A two-dimensional crystal of ordered ReS0.5Se1.5 was studied in WC, where its calculated energy gap equals 0.00 eV.
PRuZr (Pnma, orthorhombic) was studied in DFT-r2SCAN, where its a equals 6.451 Å, its lattice parameter b equals 3.879 Å, its unit-cell parameter c equals 7.317 Å, its density ρ equals 8.100 g/cm3, its mean nearest-neighbor separation equals 2.515 Å and its smallest first-neighbour distance of phosphorus equals 2.397 Å. As measured, it has a = 6.417, b = 3.862, c = 7.322 Å (on the paper's own axes).
Within HSE06@PBE, a two-dimensional crystal of SSe5Sn3 (+2% in-plane biaxial strain) (remark: doubtful) is found to have an ionization energy of 6.65 eV.
Within PET-OMAD-S (machine-learned potential), C15 Al2Sr is found to have a speed of sound (longitudinal, polycrystalline) of 5.323 km/s, a vt (polycrystal) of 3.235 km/s and a ΘD (elastic) of 374.6 K.